First-principles data

* Cu7PS6 (space group P213, no. 198): HSE06 calculated smallest direct gap 1.91 eV, calculated band gap in the presence of spin-orbit coupling 1.87 eV
* O3TiZn (space group R-3c, no. 167): HSE06 calculated smallest direct gap 4.07 eV, calculated band gap in the presence of spin-orbit coupling 4.01 eV; vs measured: O3TiZn (R-3): band gap 3.1 eV
* O5OsRb3 (space group Cmcm, no. 63): HSE06 calculated smallest direct gap 1.42 eV
* O6Sr2TeZn (space group C2/m, no. 12): GW (G₀W₀@r2SCAN) calculated smallest direct gap 4.11 eV, quasiparticle weight at the valence band maximum 0.78, quasiparticle residue at the bottom of the conduction band 0.83, calculated band gap in the presence of spin-orbit coupling 4.11 eV, calculated minimum direct band gap with spin-orbit coupling 4.11 eV; vs measured: band gap 4.14 eV (powder, 298 K, diffuse reflectance)
* AmLaO7Zr2 (space group Imma, no. 74): r2SCAN calculated smallest direct gap 0.75 eV, calculated band gap in the presence of spin-orbit coupling 0.56 eV
* AgBr6CsY (space group C2, no. 5): HSE06 calculated smallest direct gap 1.29 eV
* CaO5Se2 (space group Pbca, no. 61): r2SCAN calculated smallest direct gap 3.94 eV
* InSe3Y (space group P3m1, no. 156): HSE06 calculated smallest direct gap 1.45 eV, calculated band gap in the presence of spin-orbit coupling 1.30 eV, calculated minimum direct band gap with spin-orbit coupling 1.30 eV
* HLaO2 (space group P21/m, no. 11): HSE06 calculated smallest direct gap 5.62 eV, calculated band gap in the presence of spin-orbit coupling 5.43 eV
* BaCl6PuTl (space group P-31c, no. 163): HSE06 calculated smallest direct gap 3.59 eV
* O6PtTeZn (space group P42nm, no. 102): r2SCAN calculated smallest direct gap 0.97 eV, calculated band gap in the presence of spin-orbit coupling 1.01 eV
* Ca2O4Ti (space group P21/c, no. 14): r2SCAN calculated smallest direct gap 4.80 eV